First-principles data

- IrSnTe$_{4}$ (C2/m): r2SCAN meta-GGA computed E$_{gap}$ 0.00 eV
- carbon dioxide (R$\bar{3}$c): RS-DDH computed E$_{gap}$ 11.68 eV
- C$_{4}$H$_{8}$N$_{3}$O$_{4}$P (P1), at 1.5 GPa: LMBJ computed E$_{gap}$ 4.42 eV
- L12 PdCu$_{3}$, +1% uniaxial strain along [001]: DFT (PBEsol) computed E$_{gap}$ 0.00 eV [expt.: unstrained PdCu3 (Fm-3m): band gap 0 eV (a metal, no gap)]
- Mo$_{2}$Ag$_{2}$CuAl$_{3}$ (P4mm): DFT (PBEsol) computed E$_{gap}$ 0.00 eV
- tetragonal NaGaTe2 (P-4m2), (001) plane strained biaxially by -0.5%: GLLB-SC computed E$_{gap}$ 1.16 eV
- TaNbSe (P4mm): r2SCAN+D3(BJ) computed E$_{gap}$ 0.00 eV
- face-centered cubic krypton: mTASK computed E$_{gap}$ 12.87 eV [expt.: band gap 11.7 eV (solid, from Wannier series limit, n=2 and 3 lines, optical exciton series)]
- Y3PdZn2 (P4/mmm): HSE06 hybrid DFT computed E$_{gap}$ 0.00 eV
- VPd$_{6}$In (P4/mmm), at 2.5 GPa: WC computed E$_{gap}$ 0.00 eV
- YNiCu (Pmma), -1% biaxial strain in the (100) plane: HSE06 hybrid DFT computed E$_{gap}$ 0.00 eV
- Hf$_{6}$MnAsP (P$\bar{6}$), no spin: HSE06 hybrid DFT computed E$_{gap}$ 0.00 eV
- AuZn$_{2}$Sn (P4/mmm): HSE06 hybrid DFT computed E$_{gap}$ 0.00 eV
- LaMnSiN (P4/nmm): HSE06 hybrid DFT computed E$_{gap}$ 0.00 eV
- Hf$_{3}$Ni$_{4}$ (I4/mmm): HSE06 hybrid DFT computed E$_{gap}$ 0.00 eV
- MoW$_{3}$S$_{8}$ (Imm2), -1.5% uniaxial strain along [100], other dimensions held: GFN1-xTB (tight binding) computed E$_{gap}$ 1.76 eV [expt.: Mo0.25W0.75S2 (alloy, P63/mmc): optical gap 1.9 eV (1 layer, reflectance contrast at room temperature)]
- PdSe$_{5}$ (C2/m): DFT (PBEsol) computed E$_{gap}$ 0.00 eV
- α-titanium, +6.75% shear strain between [0001] and [11-20]: DFT (PBEsol) computed E$_{gap}$ 0.00 eV [expt.: unstrained Ti (P63/mmc): band gap 0 eV (a metal, no gap)]
- Mn$_{2}$GeCl$_{6}$ (P$\bar{3}$1m): rev-vdW-DF2 computed E$_{gap}$ 1.91 eV
- TiPtSn$_{2}$S$_{8}$ (P2/m): HSE06+D3(BJ) computed E$_{gap}$ 1.18 eV
- W18O49 (P2/m), +0.75% biaxial strain in the (001) plane: optB86b-vdW computed E$_{gap}$ 0.00 eV
- C$_{6}$H$_{16}$CoN$_{10}$O$_{8}$ (P$\bar{1}$), +2.4% biaxial strain in the (001) plane: HSE06+D3 computed E$_{gap}$ 5.06 eV
- La$_{4}$LuZr$_{3}$Bi$_{2}$Sb$_{2}$ (C2): HSE12s computed E$_{gap}$ 0.00 eV
- BaPbO$_{2}$ (P4/mmm): DFT-LDA computed E$_{gap}$ 0.44 eV
- NaCuSe (Cmme), +2% biaxial strain in the (001) plane, other dimensions held: r2SCAN meta-GGA (remark: doubtful: it relaxed to a cell whose proportions differ from the given one's by over 8%) computed E$_{gap}$ 1.98 eV
- Ag$_{2}$Cu$_{2}$Al (Imm2): DFT (PBEsol) computed E$_{gap}$ 0.00 eV
- LuSF (R$\bar{3}$m), +1.12% shear strain between [0001] and [11-20]: DD-PBE0 computed E$_{gap}$ 3.84 eV
- Nb$_{3}$Ru$_{3}$Ga$_{2}$ (R3m), on the lattice of V3Ru3Ga2: r2SCAN meta-GGA computed E$_{gap}$ 0.00 eV
- lithium hexafluorohafnate (P$\bar{3}$1m): HISS+SOC computed E$_{gap}$ 11.07 eV
- Ti$_{3}$Ru$_{5}$ (P4/mmm): vdW-DF-cx computed E$_{gap}$ 0.00 eV
- Sn$_{8}$Si$_{7}$C (R3m): r2SCAN meta-GGA computed E$_{gap}$ 0.00 eV
- Sr$_{3}$Al$_{3}$Si$_{2}$SbO$_{14}$ (P321), +0.75% biaxial strain in the (0001) plane: AM05 computed E$_{gap}$ 4.11 eV